Experiment gives unstrained VLuO4 (I41/amd) a highest zone-centre phonon of 900 cm⁻¹ (single crystal, polarized micro-Raman spectroscopy). At the DFT (PBEsol) level, zircon-type VLuO₄ (space group I4₁/amd, No. 141) (+1.6% (001) biaxial strain) (remark: without LO-TO splitting) shows a highest phonon wavenumber at q = 0 (without LO–TO splitting) of 888 cm⁻¹. According to r2SCAN+D3(BJ), PtCl₃I (space group C2/m, No. 12) (-2.4% (001) biaxial strain) (remark: without LO-TO splitting) has a highest phonon wavenumber at q = 0 (without LO–TO splitting) of 329 cm⁻¹. According to hybrid DFT (HSE06), SnCuLa (space group P6₃mc, No. 186) (remark: doubtful; without LO-TO splitting) has a highest phonon wavenumber at q = 0 (without LO–TO splitting) of 180 cm⁻¹. According to DFT (r2SCAN), TaCaN₂ (space group R3̄m, No. 166) (remark: without LO-TO splitting) has a highest phonon wavenumber at q = 0 (without LO–TO splitting) of 630 cm⁻¹. According to HSE12, TiTlAuAg₂Te₄ (space group P4̄2m, No. 111) (remark: without LO-TO splitting) has a highest phonon wavenumber at q = 0 (without LO–TO splitting) of 274 cm⁻¹. According to EAM (force field), W₃Ti₂ (space group R3̄m, No. 166) (remark: without LO-TO splitting) has a highest phonon wavenumber at q = 0 (without LO–TO splitting) of 295 cm⁻¹. According to MACE-MPA-0 (machine-learned potential), Ti3Zn2Ga (space group Cmmm) (remark: without LO-TO splitting) has a highest phonon wavenumber at q = 0 (without LO–TO splitting) of 245 cm⁻¹. According to PET-MAD-S 1.6 (machine-learned potential), HgNa₃F₆ (space group R3, No. 146) (under 8 GPa pressure) (remark: without LO-TO splitting) has a highest phonon wavenumber at q = 0 (without LO–TO splitting) of 478 cm⁻¹.